Simulation summary

crystal  symmetry  system  measured  theory  remark  result
ZnAl6SnN8  P-42m  Pb_Al center (site 3 of 3), 1 in 12  -  rVV10  doubtful  computed widest gap near the Fermi level 0.986 eV
MgB4  Pnma  F substituting for B (4-fold site), 1 in 32  -  r2SCAN meta-GGA  -  computed widest gap near the Fermi level 0.392 eV; computed gap between filled and empty levels 0.392 eV
LiFePO4  Cmcm  neutral V_Fe center, 28-atom cell  -  HSEsol  -  computed widest gap near the Fermi level 1.427 eV; computed gap between filled and empty levels 1.014 eV; net spin moment of the cell 14 μB; largest spin moment on one atom 4.199 μB
Rb3NbSe3Te  R3m  -  -  evGW@r2SCAN  -  computed widest gap near the Fermi level 3.909 eV; computed gap between filled and empty levels 3.909 eV
La3AgO6  P2/m  -  -  DFT (PBEsol)  -  computed widest gap near the Fermi level 1.889 eV; computed gap between filled and empty levels 1.144 eV
BaSi2  P4_332  -  BaSi2 (Pnma): band gap = 1.24 eV (diffuse reflectance)  HISS  -  computed widest gap near the Fermi level 0.507 eV; computed gap between filled and empty levels 0.507 eV
K6InTe4Cl  P63mc  I substituting for Te (4-fold site), 1 in 8  -  HSE06 hybrid DFT  -  computed widest gap near the Fermi level 1.767 eV; computed gap between filled and empty levels 0.592 eV; net spin moment of the cell 1 μB; largest spin moment on one atom 0.238 μB
Cs2PtSSe  Imm2  neutral S-on-Se antisite, 35-atom cell  -  r2SCAN+D3(BJ)  -  computed widest gap near the Fermi level 1.371 eV; computed gap between filled and empty levels 1.371 eV
Ga2Te5  I4/m  Zn_Te center (4-fold site), 1 in 20  Ga2Te5 (I4/m): smallest direct gap = 1.36 eV (film, optical absorption corrected for scattering)  DD-RSH-CAM  -  computed widest gap near the Fermi level 1.536 eV; computed gap between filled and empty levels 1.536 eV
chalcopyrite CuInTe2  -  -  band gap = 0.95 eV  DD-RSH-CAM  -  computed widest gap near the Fermi level 1.109 eV; computed gap between filled and empty levels 1.109 eV
Ge5Si3  Pm  -  -  r2SCAN meta-GGA  -  computed widest gap near the Fermi level 0.544 eV; computed gap between filled and empty levels 0.544 eV
delafossite AgInO2  -  Ta_In center, 1 in 7  AgInO2 (R-3m): optical gap = 2.1 eV (from a Tauc plot, at an unstated temperature, by diffuse reflectance, on a powder)  AK13  -  computed widest gap near the Fermi level 1.218 eV; computed gap between filled and empty levels 0.000 eV
SrAl6HfO12  C2  -  -  vdW-DF2  -  computed widest gap near the Fermi level 3.503 eV; computed gap between filled and empty levels 3.503 eV
LiBaBO3  P2_1/c  -  -  PBE0-1/3  -  computed widest gap near the Fermi level 7.706 eV; computed gap between filled and empty levels 7.706 eV
Zn10STe9  P1  neutral V_Te center (site 6 of 9), 40-atom cell  -  GW (G0W0@r2SCAN)  -  computed widest gap near the Fermi level 1.629 eV; computed gap between filled and empty levels 1.629 eV
ScAgV2O7  C2  Nb_V center, 1 in 6  -  DD-RSH-CAM  -  computed widest gap near the Fermi level 5.172 eV; computed gap between filled and empty levels 5.172 eV